Simulation summary

vdW-DF-C09 predicts that NaSr$_2$SiI (P4mm, no. 99) has a cell volume per atom of 40.1 A^3/atom.
PBE gives ordered Cd$_{0.5}$Zn$_{0.5}$O (P3m1, no. 156) a cell volume per atom of 14.6 A^3/atom.
MACE-MPA-0 (machine-learned potential) predicts that AgInOS (P3m1, no. 156) (remark: doubtful: it relaxed to a cell whose proportions differ from the given one's by over 8%) has a cell volume per atom of 20.4 A^3/atom.
WC gives ReO3-type WO$_3$ a cell volume per atom of 13.7 A^3/atom. As measured, WO3 (P21/c) has a volume of 13.24 Å³/atom (diffraction).